According to AM05, tetragonal RhNiCu$_3$Al$_5$ (P4mm, #99) has a DOS near E$_F$ (about ±0.2 eV) of 0.314 states/eV per atom.
According to PET-OMat-S (machine-learned potential), Hg2Cd3Se3Te2 (R3m) has a ΔH$_f$ of -0.4 eV per atom.
At the HSE06 level, rhombohedral Au$_2$AsSe (R-3m, #166) shows a DOS near E$_F$ (about ±0.2 eV) of 0.369 states/eV per atom and a ⟨v$_F$⟩ of 8.649 10⁵ m/s.
According to rev-vdW-DF2, monoclinic SnMoSe$_4$ (Cm, #8) (P = 2 GPa) has a calculated bandgap energy of 0.0 eV.
At the AM05 level, orthorhombic Pt$_3$RuNi$_4$ (Pmm2, #25) shows a net spin moment of 0.3 μB/atom.
According to PBEsol, NaMnPO5 (P-1) (+3% shear strain between [001] and [010]) (remark: doubtful) has a hole effective mass (harmonic mean over directions) of 1.322 mₑ.
According to PET-OMat-S (machine-learned potential), Zr2CuGa3 (R-3m) has a ΔH$_f$ of -0.5 eV per atom.
According to HSE06+D3(BJ), monoclinic C$_4$H$_4$I$_2$ZnN$_2$ (C2/c, #15) has a calculated smallest direct gap of 2.749 eV.
At the r2SCAN+rVV10 level, monoclinic NiVCl₄I₂ (No. 12) shows a ρ$_{calc}$ of 3.929 g cm⁻³, an average nearest-neighbor distance of 2.433 Å, an a-axis length of 6.647 Å, a unit-cell edge length b of 10.83 Å, a lattice constant c of 5.948 Å and an angle β between the conventional lattice vectors a and c of 94.09 deg.
According to RPA@r2SCAN, trigonal Pt$_2$Si$_3$ (P-3m1, #164) (remark: doubtful: it includes the strain energy of another functional's geometry) has a ΔH$_f$ of -0.2 eV per atom.
According to PET-MAD-S 1.6+D3(BJ) (machine-learned potential), rhombohedral LaClAt$_2$ (R3m, #160) has a minimum optical phonon frequency ω$_{min}$ at the Γ point (imaginary modes negative) of 44.47 1/cm.
According to PBEsol, monoclinic TiPd$_2$Ag$_4$ (C2/m, #12) (uniaxially strained by +1% along [010], zero transverse strain) has a calculated bandgap energy of 0.0 eV.
At the PBEsol level, tetragonal FeNi$_4$In$_5$ (P4/mmm, #123) shows an average volume per atom of 15 A^3/atom.
According to PET-MAD-S 1.6 (machine-learned potential), cubic ScIr$_2$Al (Fm-3m, #225) has a G$_{Hill}$ of 109.1 GPa, a VRH Young's modulus of 276.0 GPa, a stiffness matrix element C11 of 340.9 GPa, a stiffness matrix element C12 of 122.8 GPa, a stiffness matrix element C44 of 109.2 GPa and a Poisson's ratio (Voigt–Reuss–Hill average) of 0.265.
At the MACE-MPA-0+D3(BJ) (machine-learned potential) level, monoclinic Sc$_2$Ge$_2$O$_7$ (C2/m, #12) (P = 9 GPa) shows a bulk modulus K of 176 GPa.
According to HSE06, an ultrathin sheet of Hf$_2$S$_3$Se has a calculated smallest direct gap of 1.794 eV and a hole effective mass (harmonic mean over directions) of 0.234 mₑ.
At the r2SCAN level, hexagonal Ta$_2$Nb$_2$MoP$_5$ (P-6m2, #187) (ordered P-6m2 structure with 0% unlike-atom pairs) shows an average volume per atom of 16 A^3/atom.
According to r2SCAN, monoclinic In$_3$AsSb$_2$ (Cm, #8) (uniaxially strained by +1.6% along [010], zero transverse strain) has a DOS near E$_F$ (about ±0.2 eV) of 0.375 states/eV per atom.
At the HSE06 level, monoclinic Cd$_2$TaN$_3$ (C2/m, #12) shows a calculated smallest direct gap of 2.211 eV.
According to LDA, monoclinic RuInS$_4$ (P2$_1$/c, #14) (remark: doubtful: it includes the strain energy of another functional's geometry) has a ΔH$_f$ of -0.5 eV per atom.
According to PBEsol, orthorhombic FeSbP (Pmn2$_1$, #31) (at the lattice parameters of RuSbP) has a calculated bandgap energy of 0.0 eV.
At the rMGGAC level, trigonal Rb$_2$AgCrI$_6$ (P-3m1, #164) (FM ordering) shows a max. atomic spin moment m$_s$ of 3.207 Bohr magnetons.
According to HSE06+D3, triclinic BiSbS$_4$ (P1, #1) (ordered P1 structure with 50% unlike-atom pairs) (remark: doubtful: the cells may differ in a second way, such as a distortion that only some of them made, so their differences needn't come from the stated change) has a relative energy E$_{rel}$ (reference: Cm ordering) of 0.642 meV per atom.
At the PBEsol level, monoclinic Cr$_2$TiTe$_2$Se$_2$ (Cm, #8) (ε_[100] = -1.5%, uniaxial) shows a distance from titanium to the furthest atom in its first coordination sphere of 2.778 Å and a mean ε$_{trans}$ of 0.333 %.
According to HSE06+D3, monoclinic In$_4$Se$_5$S$_3$ (Cm, #8) (ordered Cm structure with 44% unlike-atom pairs) has an average volume per atom of 25 A^3/atom.
According to PBEsol, monoclinic Sc$_2$Pb$_3$Ge (Pm, #6) (remark: doubtful: it relaxed to a cell whose proportions differ from the given one's by over 8%) has a ΔH$_f$ of -0.3 eV per atom.
At the r2SCAN level, beta-PbO2 (P42/mnm) (+1% biaxial strain in the (110) plane, other dimensions held) shows an energy relative to the unstrained structure of 3.073 meV per atom and a half-trace of the in-plane stress tensor (compression negative) of 3.830 GPa.
At the HSE06 level, Pt3Zn2Sn (P-3m1) (remark: doubtful: it includes the strain energy of another functional's geometry) shows a ΔH$_f$ of -0.6 eV per atom.
At the BEEF-vdW level, SrLa2Pd9 (R-3m) (at 12 GPa) shows a DOS near E$_F$ (about ±0.4 eV) of 0.506 states/eV per atom.
According to PBEsol, rhombohedral NaCrTe$_2$ (R-3m, #166) (at the lattice parameters of AgCrTe$_2$) has a net spin moment of 0.8 μB/atom. Experiment gives unstrained NaCrTe2 (P-3m1) a saturation moment per atom of 0.65 μB (single crystal, in a saturating field, 2 K, SQUID magnetometry).
At the r2SCAN level, rhombohedral Ge$_4$SnSe$_2$Te$_3$ (R3m, #160) shows a ΔH$_f$ of -0.1 eV per atom.
According to r2SCAN+SOC, tetragonal YFe$_2$Sn$_2$ (I4/mmm, #139) (at the lattice parameters of YPd$_2$Sn$_2$) has a DOS near E$_F$ (about ±0.2 eV) of 0.725 states/eV per atom, a max. atomic spin moment m$_s$ of 2.918 Bohr magnetons and a maximum magnitude of the site-projected orbital moment of 0.094 Bohr magnetons.